Simulation summary

We ran HSE06 hybrid DFT on PbMgSe2 in I-42d, tetragonal and found that its mean atomic volume is 32.5 Å^3/atom.
When NbS in P-6m2 (-1% biaxial strain in the (10-10) plane) is calculated with PET-MAD-S 1.6 (machine-learned potential), the mean atomic volume is 15.6 Å^3/atom. Experiment gives unstrained NbS (P-6m2) a volume of 15.55 Å³/atom (diffraction).
When GaTiIr2 in Fm-3m, cubic is calculated with DFT-LDA, the mean atomic volume is 14.0 Å^3/atom.
We ran HSE06 hybrid DFT on Ti2BiAs in R-3m and found that its mean atomic volume is 19.8 Å^3/atom.
When Ni4YB in P6/mmm, hexagonal (at 7.5 GPa) is calculated with DFT (PBEsol), the mean atomic volume is 11.5 Å^3/atom.
When Al4Ni in I4/m, tetragonal is calculated with r2SCAN meta-GGA, the mean atomic volume is 14.3 Å^3/atom.
We ran AM05 on Hf4BN3 in Pm-3m and found that its mean atomic volume is 11.9 Å^3/atom.
When In4Pt in Im-3m, cubic is calculated with HSE06 hybrid DFT, the mean atomic volume is 25.2 Å^3/atom.